Simulation summary

AlB5N6 in P-6m2, at 2 GPa
functional: r²SCAN+D3(BJ)
calculated bandgap energy: 3.9 eV

AgInSe2 in P4/nmm, +3% biaxial strain in the (001) plane
functional: PBEsol
calculated bandgap energy: 0.0 eV
experiment: unstrained AgInSe2 (chalcopyrite, I-42d): band gap = 1.24 eV (300 K)

orthorhombic perovskite yttrium scandate, +4.5% equibiaxial strain in (001), other strain components zero
functional: BLYP
calculated bandgap energy: 4.2 eV
experiment: YScO3 (phase not stated): band gap = 5.8 eV (film, co-sputtered on Ge)

Al3GaO6 in R3
functional: BLYP
calculated bandgap energy: 4.4 eV
experiment: Al3GaO6 (alloy, R-3c): band gap = 7.88 eV (film, XPS energy-loss onset)